Simulation summary

lithium bismuth sulfide (LiBiS2) in I4_1/amd by HSE06 → computed E_g^dir 1.20 eV, density 5.42 g cm⁻³, energy above the convex hull of competing phases 12 meV/atom
vanadium iron boride (V2FeB6) in R-3m by PBE → site magnetic moment (max.) 1.31 μ_B, saturation magnetisation μ_0M_s 0.00 T, abs((N_↑ − N_↓)/(N_↑ + N_↓)) at E_F 0.0 %, FM stabilisation energy against the most favourable competing order -19 meV per magnetic atom
U2N2Te in I4/mmm by PBE → net magnetic moment μ 0.80 μ_B/atom
La6Mn4P4O7 in P-4m2 by HSE06 → net magnetic moment μ 0.00 μ_B/atom
CsAgCl2 in Pna21 by r2SCAN → density 3.89 g cm⁻³, energy above the convex hull of competing phases 48 meV/atom, atomization energy per atom 2.96 eV per atom
BaPd2Zn2 intermetallic in I4/mmm by r2SCAN → average volume per atom 21.2 A^3/atom
rubidium iron fluoride (Rb7Fe2F11) in C2/m by r2SCAN+U → computed E_g^dir 3.05 eV
lithium nickel vanadium oxide (LiNiVO4) in Imma, element: Ni by PBEsol+U+V → mean linear-response U 8.30 eV, metal–ligand Hubbard ⟨V⟩ (LR) 1.04 eV, d character of the VBM (PBEsol+U+V) 12 %
Na3TeF7 in Cm by r2SCAN+rVV10 → net magnetic moment μ 0.00 μ_B/atom
cesium europium bromide (CsEuBr3) in Pnma by r2SCAN+rVV10 → enthalpy of formation -2.23 eV per atom
NbI3Br in C2 by r2SCAN+rVV10 → average volume per atom 34.8 A^3/atom
Na2SiN2 in Ibam by HSEsol → enthalpy of formation -0.72 eV per atom
ScPd2Cd intermetallic in Fm-3m by r2SCAN → average volume per atom 17.2 A^3/atom
K2Au3 intermetallic in R-3m by r2SCAN → enthalpy of formation -0.34 eV per atom
tolbachite (CuCl2) in C2/m by r2SCAN+rVV10 → B_0 23 GPa
CsBi2 intermetallic in P-3m1, spin polarization neglected by r2SCAN → average volume per atom 47.4 A^3/atom
magnesium tin fluoride (MgSn2F6) in P2_1/c by r2SCAN → density 3.64 g cm⁻³, atomization energy per atom 4.35 eV per atom
LaSeBr in Pnma by PBE → enthalpy of formation -1.95 eV per atom
cesium copper tungsten sulfide (CsCuWS4) in I-4 by PBE → average volume per atom 29.3 A^3/atom
Ni3Si in Pm-3m, no spin by r2SCAN → average volume per atom 10.4 A^3/atom
BaB2O3F2 in P31m by HSE06 → computed bandgap 8.66 eV
KTeF5 in Pbcm by r2SCAN → average volume per atom 17.3 A^3/atom [observed: volume 17.48 Å³/atom (diffraction)]
calcium aluminum carbide (CaAlC3) in P6/mmm by r2SCAN+rVV10 → average volume per atom 14.2 A^3/atom
lutetium magnesium nickel arsenide (Lu2Mg2Ni12As3) in R-3m by r2SCAN → average volume per atom 13.1 A^3/atom